GeSi5C5Sn (space group Cm) by DFT (PBEsol) -> cell volume per atom 12.6 Å3/atom
YInN2 (space group R-3m) by DFT (PBEsol) -> θD^el 483.7 K
SnPb9Si6 (space group P3m1) by DFT-LDA (remark: doubtful: it includes the strain energy of another functional's geometry) -> E_f 0.44 eV/atom
Mn3FeP4 (space group Pm) by DFT (PBE) -> cell volume per atom 11.8 Å3/atom
CdSe (space group Fm-3m) by DFT (PBEsol) -> bulk modulus K 73 GPa; vs experimental value: bulk modulus 74 GPa (6-coordinate, high-pressure phase)
2H-copper(I) gallium oxide (space group P63/mmc) by DFT-LDA -> crystal density 6.507 g/cm3, average nearest-neighbor distance 1.858 Å, lattice parameter along the a axis 2.935 Å, lattice parameter c 11.31 Å, mean Ga-site bond distance (CN = 6) 1.971 Å; vs experimental value: CuGaO2 (R-3m): density 6.034 g/cm³ (X-ray)
La2FeVS6 (space group Fm-3m) by SevenNet-0 (machine-learned potential) -> E_f -1.28 eV/atom
CuCdS2 (space group P-4m2), at 6 GPa by DFT (PBE) -> calculated band-gap energy 0.00 eV
CdZnTe2 (space group R3m) by PBE+D3 -> hole effective mass mh* harmonically averaged over directions 0.152 m_e
SnO (tin(II) oxide) (space group Fm-3m) by PET-OMat-S (machine-learned potential) -> cell volume per atom 16.8 Å3/atom; vs experimental value: SnO (P4/nmm): volume 18.13 Å³/atom (296 K, diffraction)
TaNbCN (space group P3m1), uniaxial [0001] strain of +1.2% by DFT (PBEsol) -> cell volume per atom 11.0 Å3/atom
Ti3SnO8 (space group C2/m), +1.2% biaxial strain in the (001) plane by PET-OMat-S (machine-learned potential) -> cell volume per atom 11.3 Å3/atom